[PBEsol] Ba2SrCl6 in Immm: Hill shear modulus = 13.38 GPa, isotropic Young's modulus in the Voigt–Reuss–Hill (VRH) scheme = 35.60 GPa, Poisson's ratio (Voigt–Reuss–Hill average) = 0.330, longitudinal wave velocity of the polycrystalline aggregate = 3.870 km s⁻¹, aggregate shear-wave velocity VS = 1.949 km s⁻¹
[HSE06] HfWTi3C5 in R3m, neutral point defect Ti_Hf, 40-atom supercell, elemental reference states (remark: doubtful: it includes the strain energy of another functional's geometry): defect formation energy = -0.03 eV
[optB88-vdW] V5Si in Cmmm, (010) surface, 18.3 Å film: electronic DOS in a window of about ±0.2 eV centered on the Fermi energy = 1.136 states/eV per atom
[PBEsol] NaAl2TaO6 in R-3: E_form = -2.77 eV per atom
[rVV10] ordered PtS0.75Se1.25 in Pm, isolated sheet, 2 ML: computed band gap = 0.43 eV
[BEEF-vdW] Zr5Cu2Al in I4/mmm: computed band gap = 0.00 eV
[PBEsol] Ti2CoAl (11-20) in R3m, d_slab = 7.1 Å: surface energy γ = 1.82 J/m2
[HSE06] post-perovskite MgSiO3: lattice parameter a = 2.679 angstrom, unit cell dimension b = 9.081 angstrom, unit-cell edge length c = 6.641 angstrom
[MS1] TaCl3Br in Immm, point defect Se_Br, substituted fraction x = 1/8: net spin magnetic moment per cell = 0.999 μ_B, largest on-site spin moment = 0.361 μ_B
[HSE06] ordered Zr0.5Ti0.5TaN2 in Pmm2, neutral point defect V_N (next to 3 Ta, 1 Ti and 2 Zr), 32-atom supercell, elemental reference states (remark: doubtful: it includes the strain energy of another functional's geometry): defect formation energy = 2.93 eV
[PBEsol] MgSn2 in P-62m, point defect Au_Mg, substituted fraction x = 1/12: electronic DOS in a window of about ±0.4 eV centered on the Fermi energy = 0.480 states/eV per atom
[r2SCAN] Cd2HgTe3, (010)-cut slab, ≈14-Å-thick layer, film plane {110} in the underlying cubic frame: E_vac − E_CBM = 4.07 eV
[PBEsol] Ta2Co3Au2 (0001) in R-3m, d_slab = 19.9 Å (remark: doubtful: the cells may be in different spin or electronic states, so their differences needn't come from the stated change): electronic DOS in a window of about ±0.2 eV centered on the Fermi energy = 0.852 states/eV per atom
[SOGGA] TlGaO2 in Ima2, neutral point defect Ga_i, 32-atom supercell, elemental reference states (remark: doubtful: it includes the strain energy of another functional's geometry): defect formation energy = 2.29 eV
[HSE06+D3] MgBi2Te4 in R-3m: computed band gap = 1.18 eV
[vdW-DF-cx] Ta2S in P4/nmm: electronic DOS in a window of about ±0.4 eV centered on the Fermi energy = 0.499 states/eV per atom
[r2SCAN] FePt2Zn (110) in P4/mmm, d_slab = 3.9 Å: surface energy γ = 2.00 J/m2
[r2SCAN] Zr2PdGa (110) in P4/mmm, d_slab = 8.5 Å: surface energy γ = 1.60 J/m2
[HSE06] rocksalt TiN, point defect Gd_Ti, substituted fraction x = 1/16: electronic DOS in a window of about ±0.4 eV centered on the Fermi energy = 0.274 states/eV per atom, spin polarisation near the Fermi level = 1.80 %, net spin magnetic moment per cell = 6.835 μ_B, largest on-site spin moment = 6.809 μ_B
[MS0] Sr2PdCu4Sb3 in C222, Bi substituting for Sb (4-fold site), 1 in 9 (remark: doubtful: it includes the strain energy of another functional's geometry): substitution energy = 0.54 eV
[PBEsol] ordered Zr0.6Ti0.4N in I4/mmm: volume = 10.9 Å^3/atom
[r2SCAN] TiPdSi in Pnma, point defect Bi_Ti, substituted fraction x = 1/8: substitution energy = 4.22 eV
[PBEsol] Fe3CoPtNi3 in Fmmm: electronic DOS in a window of about ±0.4 eV centered on the Fermi energy = 0.924 states/eV per atom, spin polarisation near the Fermi level = -36.98 %, Hill shear modulus = 101.1 GPa, isotropic Young's modulus in the Voigt–Reuss–Hill (VRH) scheme = 263.8 GPa, largest on-site spin moment = 2.740 μ_B, Poisson's ratio (Voigt–Reuss–Hill average) = 0.305
[HSE06] Au3Cu7Ga4 in P-1, neutral point defect V_Cu (next to 1 Au, 6 Cu and 4 Ga), 28-atom supercell, elemental reference states (remark: doubtful: it includes the strain energy of another functional's geometry): defect formation energy = 0.24 eV
[HSE06+D3(BJ)] NiTa2Se6 in C2/m, isolated sheet, 1L nanosheet: electronic DOS in a window of about ±0.2 eV centered on the Fermi energy = 0.146 states/eV per atom
[r2SCAN] Heusler Rh2NiSn: net magnetization = 0.31 μ_B/atom; vs experiment: saturation moment per atom = 0.15 μB (L2_1 Heusler, 4.2 K, in 66 kOe field)
[HSE06] Ti2Sn (001) in I4/mmm, d_slab = 9.0 Å: computed band gap = 0.00 eV
[HSE06] AlB2-type TbB2: electronic DOS in a window of about ±0.2 eV centered on the Fermi energy = 0.276 states/eV per atom, spin polarisation near the Fermi level = -25.53 %, largest on-site spin moment = 6.157 μ_B; vs experiment: ordered moment = 8.3 μB (for Tb, 5 K, neutron powder diffraction)
[MGGAC] Mn2Al3Si2 in Cm: electronic DOS in a window of about ±0.4 eV centered on the Fermi energy = 0.436 states/eV per atom, spin polarisation near the Fermi level = -2.84 %, largest on-site spin moment = 0.044 μ_B
[HISS] HfAuZn4 (11-20) in P6/mmm, d_slab = 6.4 Å: computed band gap = 0.00 eV
[r2SCAN] ordered Hf0.25Ti0.75TaCr in P2/m: mean bond length at the Ti site for 12-fold coordination = 2.766 angstrom, mean bond length at the Hf site for 12-fold coordination = 2.805 angstrom
[PET-OMat-S (machine-learned potential)] Cu2CdGeSeTe3 (010) in Cm, d_slab = 4.3 Å: surface energy γ = 0.32 J/m2